DFT results

Hf substituting for Nb in monoclinic AlNbO4 in C2/m (1 in 6) was studied in TASK, where its calculated widest gap near the Fermi level equals 3.700 eV and its calculated gap between filled and empty levels equals 0.845 eV.

SrBeAsH in P4/nmm, tetragonal was studied in HSE03, where its calculated widest gap near the Fermi level equals 1.538 eV and its calculated gap between filled and empty levels equals 1.538 eV.

Within DFT-HSE06, a Si dopant on a Ge site (SiGe) in PbGeP2O8 in C2/c, monoclinic (substituted fraction x = 1/4) is found to have a calculated widest gap near the Fermi level of 5.997 eV and a calculated gap between filled and empty levels of 5.997 eV.

As measured, undoped Cu2ZnGeS4 (I-4) has a band gap of 2.11 eV (10 K, optical transmission). Within r²SCAN+rVV10, a Pd dopant on a Zn site (PdZn) in kesterite copper zinc germanium sulfide in I-4, tetragonal (substituted fraction x = 1/5) is found to have a calculated widest gap near the Fermi level of 0.628 eV and a calculated gap between filled and empty levels of 0.000 eV.